{"compound": "PbCd2O4", "space_group": "Pbam", "method": "HSE06", "calculated band gap [eV]": 1.19, "experiment": "PbCd2O4 (amorphous): optical gap 1.8 eV"}
{"compound": "CuNiS2", "space_group": "P42/mmc", "method": "r2SCAN", "formation energy from the elements [eV/atom]": -0.36}
{"compound": "Ba2CuO2Cl", "space_group": "R3m", "method": "r2SCAN", "high-frequency dielectric constant ε∞ (r2SCAN)": 3.57}
{"compound": "Sr5CaSn3", "space_group": "Imm2", "method": "PBE", "formation energy from the elements [eV/atom]": -0.59}
{"compound": "NaNO", "space_group": "C2/m", "method": "HSE06", "net magnetization [μ_B/atom]": 0.00}
{"compound": "AuCrF6", "space_group": "P-1", "method": "r2SCAN+U", "maximum local moment m_max [Bohr magnetons]": 2.19, "net magnetization [T]": 0.00, "FM stabilisation energy against the most favourable competing order [meV per magnetic atom]": -5}
{"compound": "Ac4BiO4Br", "space_group": "Cm", "method": "r2SCANh", "calculated band gap [eV]": 2.08}
{"compound": "cubic K2MnF6", "method": "PBE", "formation energy from the elements [eV/atom]": -2.71}
{"compound": "Mg(O2)2", "space_group": "P42212", "method": "r2SCAN", "formation energy from the elements [eV/atom]": -0.84}
{"compound": "NaCuMnS2", "space_group": "P3m1", "method": "r2SCAN", "net magnetization [μ_B/atom]": 0.00}
{"compound": "FeTiO3", "space_group": "P-1", "method": "r2SCAN+U", "V/N [Å3/atom]": 10.7, "experiment": "FeTiO3 (R-3): volume 10.53 Å³/atom (diffraction)"}
{"compound": "CaCO3", "space_group": "C2/c", "method": "r2SCAN", "V/N [Å3/atom]": 12.4, "experiment": "CaCO3 (R-3c): volume 12.26 Å³/atom (diffraction)"}
{"compound": "Li2MgZn", "space_group": "F-43m", "method": "PBE", "formation energy from the elements [eV/atom]": -0.13}
{"compound": "CrAl2", "space_group": "I4/mmm", "method": "r2SCAN", "shear modulus μ [GPa]": 90, "E [GPa]": 218}
{"compound": "Ni3FeS4", "space_group": "P-3m1", "method": "r2SCAN", "net magnetization [μ_B/atom]": 0.25}
{"compound": "Re2Se3S", "space_group": "P-1", "method": "r2SCAN+rVV10", "V/N [Å3/atom]": 20.4}